crystal; space group; system; functional; remark; result; experimental value
Pb₂TiTaO₆; P4/mmm; -; DFT-PBEsol; -; density of states within about 0.2 eV of the Fermi level 0.291 states/eV per atom; -
InGaPSb; R3m; +0.75% biaxial strain in the (0001) plane; MACE-MPA-0 (machine-learned potential); -; volume 28.3 Å³ per atom; -
Cd₂SeTe; R3m; +2% biaxial strain in the (0001) plane, other dimensions held; Stillinger-Weber (force field); -; "energy relative to the unstrained cell 8.479 meV/atom; mean in-plane stress, positive in tension 2.140 GPa"; -
MgSn5O6; P3m1; -; DFT-PBE; -; "density 4.787 g/cm³; mean distance to the nearest neighbour 2.161 Å; lattice constant a 3.374 Å; lattice constant c 25.12 Å; mean distance from the Sn site to its 4 nearest neighbours 2.495 Å"; -
TmFe2In; Fm-3m; -; DFT-PBE; -; calculated band gap 0.00 eV; -
Sc3Co13B2; P6/mmm; -; DFT-PBE; -; net moment 0.79 μB per atom; -
Sc₄Al₃Ru; Im3̄m; -; DFT-PBEsol; -; energy of formation -0.50 eV per atom; -
GaSe; P-6m2; -; PBE+D3(BJ); -; "lattice constant a 3.773 Å; lattice constant c 15.85 Å; density 5.056 g/cm³; mean distance to the nearest neighbour 2.460 Å; shortest distance from Ga to another atom 2.443 Å"; "a = 3.749, c = 15.907 Å (epsilon-GaSe, hexagonal layered, powder X-ray diffraction); GaSe (hexagonal): density 5.03 g/cm³ (300 K)"
lead zirconate titanate 50/50; P4mm; -3% biaxial strain in the (001) plane; DFT-PBEsol; -; "hole mass (harmonic mean over directions) 0.491 m_e; energy relative to the unstrained cell 10.50 meV/atom; mean in-plane stress, positive in tension -3.580 GPa"; -
Cs2HgS2; Pbam; +2.4% biaxial strain in the (010) plane; DFT (LDA); -; mean electron mass 0.47 electron masses; -
Ni₂InSn; Fm3̄m; -1% biaxial strain in the (001) plane; DFT-PBE; -; volume 15.8 Å³ per atom; -
MnZnCl4; Cmmm; -; DFT-PBE; -; energy of formation -1.07 eV per atom; -
Ga₂Pb; Fd3̄m; -; DFT-PBE; -; "density 8.183 g/cm³; mean distance to the nearest neighbour 3.087 Å; lattice constant a 8.256 Å; mean distance from the Ga site to its 6 nearest neighbours 2.919 Å"; -
ZrSnS₃Se; P3m1; -2.4% biaxial strain in the (0001) plane; GW (G0W0@PBE); -; calculated band gap 0.79 eV; -
In₃AlO₆; Cm; -; DFT-PBE; -; mean distance from the In site to its first shell of neighbours 2.175 Å; -
GaAl₂As₃; Cc; -; DFT-PBEsol; without LO-TO splitting; top optical phonon 357 cm⁻¹; -